optB86b-vdW run on AlAu2Zn (P4/mmm, no. 123), on the lattice of MgAu2Al finished: theoretical band gap = 0.00 eV
BLYP run on SrHgF4 (P4/mmm) finished: theoretical band gap = 2.54 eV
r2SCAN run on Ba5In (P4/mmm), +2.4% biaxial strain in the (100) plane finished: theoretical band gap = 0.00 eV
LDA run on PtTe (R-3m), -1.2% uniaxial strain along [1-100] finished: theoretical band gap = 0.00 eV; vs measured: unstrained PtTe (R-3m): band gap 0 eV (a metal, no gap)
r2SCAN+SOC run on ScAu2Cd (Fm-3m) finished: theoretical band gap = 0.00 eV
r2SCAN+SOC run on PbTa2 (I4/mmm, no. 139) finished: theoretical band gap = 0.00 eV
r2SCAN+rVV10 run on AsNbO4 (Cmc21, no. 36) finished: theoretical band gap = 2.54 eV
PBEsol run on rhombohedral KNbO3 (R3m) finished: theoretical band gap = 2.34 eV